First-principles data

Crystal, Space group, System, Functional, Remark, Result, measured
L21 Cu2ScAl, -, -, r2SCAN, -, lattice constant a 6.159 Å, a = 6.199 Å
wurtzite-type GaN with lutetium substituted on 33.3% of the cation sites, -, "fully relaxed, single Ga32Lu16N48 SQS", PBEsol, not checked against measurements, lattice constant a 3.359 Å; lattice constant c 5.266 Å, -
Mg3Cd, P63/mmc, -, r2SCAN, -, lattice constant a 6.272 Å; lattice constant c 5.024 Å, "a = 6.306, c = 5.08 Å (DO19)"
rutile TiO2, -, "(111) film at +2% biaxial strain, space group C2, the ideal rutile cell's axes a ≤ b", r2SCAN+rVV10, not checked against measurements; functionals give different space groups, lattice constant a 4.649 Å; lattice constant b 4.649 Å; lattice constant c 2.951 Å; volume per formula unit 31.87 Å³; largest deviation of a cell angle from 90° 1.3 degrees, -
rock salt GaN with Zn on 12.5% of the cation sites and Hf on 12.5% of the cation sites, -, "stress-free, one quasi-random Ga36Zn6Hf6N48 cell", r2SCAN+rVV10, not checked against measurements, lattice constant a 4.281 Å, -
Y4C5, "Pbam, #55", with b the longest axis and c the shortest, r2SCAN, -, lattice constant a 6.590 Å; lattice constant b 11.964 Å; lattice constant c 3.673 Å, -
Y3Cu4Ge4, Immm, axes a < b < c, r2SCAN, -, lattice constant a 4.184 Å; lattice constant b 6.627 Å; lattice constant c 13.878 Å, -
wurtzite-type GaN with neodymium substituted on 8.33% of the cation sites, -, "fully relaxed, single Ga44Nd4N48 SQS", LDA, not checked against measurements, lattice constant a 3.217 Å; lattice constant c 5.196 Å, -